Au4Al3 [Im-3m]
functional: DFT (r2SCAN)
bulk modulus: 130 GPa

Ni2O3 [Fddd]
functional: r2SCAN+U
bulk modulus: 152 GPa

ZnBeS2 [Pna21]
functional: DFT (r2SCAN)
bulk modulus: 87 GPa

NiGe2SiO7 [P1]
functional: r2SCAN+U
bulk modulus: 166 GPa

CrGeAsO6 [P42nm]
functional: r2SCAN+U
bulk modulus: 244 GPa

Sc6ZrN7 [R-3]
functional: DFT (r2SCAN)
bulk modulus: 221 GPa

Y3O2NS [P63mc]
functional: DFT (r2SCAN)
bulk modulus: 118 GPa

alpha-LaC2
functional: DFT (r2SCAN)
bulk modulus: 97 GPa
experiment: bulk modulus = 76.3 GPa (tetragonal CaC2-type, 300 K, synchrotron powder XRD in diamond anvil cell)

Cu2AlBSe4 [I-4]
functional: DFT (r2SCAN)
bulk modulus: 83 GPa

CaThV2O8 [I-4m2]
functional: r2SCAN+U
bulk modulus: 122 GPa

Lu2Sc2SiBiTe2 [R-3m]
functional: DFT (r2SCAN)
bulk modulus: 64 GPa

Li2Ir [P6/mmm]
functional: r2SCAN+rVV10
bulk modulus: 91 GPa

Lu2Ir5InB2 [Cmmm]
functional: DFT (r2SCAN)
bulk modulus: 203 GPa

GaAl(BO3)2 [P2/c]
functional: DFT (r2SCAN)
bulk modulus: 221 GPa

MgAuGa [P-62m]
functional: r2SCAN+rVV10
bulk modulus: 91 GPa

MgAl2Te4 [I-4]
functional: r2SCAN+rVV10
bulk modulus: 32 GPa

Pb7Sb2F20 [C2/m]
functional: r2SCAN+rVV10
bulk modulus: 55 GPa

BaNbF7 [P21/m]
functional: r2SCAN+rVV10
bulk modulus: 48 GPa

AlSiSe [R-3m]
functional: r2SCAN+rVV10
bulk modulus: 40 GPa

ScCoB2 [Pnma]
functional: DFT (r2SCAN)
bulk modulus: 202 GPa

Cu3Au [I4/mmm]
functional: DFT (r2SCAN)
bulk modulus: 161 GPa
experiment: Cu3Au (Pm-3m): bulk modulus = 152 GPa

VReS4 [Pbcm]
functional: r2SCAN+rVV10
bulk modulus: 56 GPa

Rh3Zn2Al [P-3m1]
functional: DFT (r2SCAN)
bulk modulus: 204 GPa

LaLuTi2O5S2 [I4mm]
functional: DFT (r2SCAN)
bulk modulus: 137 GPa

Ca2YN2 [R-3m]
functional: DFT (r2SCAN)
bulk modulus: 57 GPa

LiLu2AgMg8S12 [C2]
functional: DFT (r2SCAN)
bulk modulus: 74 GPa

MgAl2TiN4 [Pc]
functional: DFT (r2SCAN)
bulk modulus: 178 GPa

CaCu2O2 [I41/amd]
functional: DFT (r2SCAN)
bulk modulus: 92 GPa

tetragonal PbTiO3 [P4mm]
functional: r2SCAN+U
bulk modulus: 71 GPa
experiment: bulk modulus = 85.7 GPa (tetragonal perovskite, X-ray diffraction)

LiBaN [P213]
functional: r2SCAN+rVV10
bulk modulus: 43 GPa

Li2Al4NbVN8 [P21]
functional: DFT (r2SCAN)
bulk modulus: 144 GPa

AgAuInSb [P3m1]
functional: DFT (r2SCAN)
bulk modulus: 74 GPa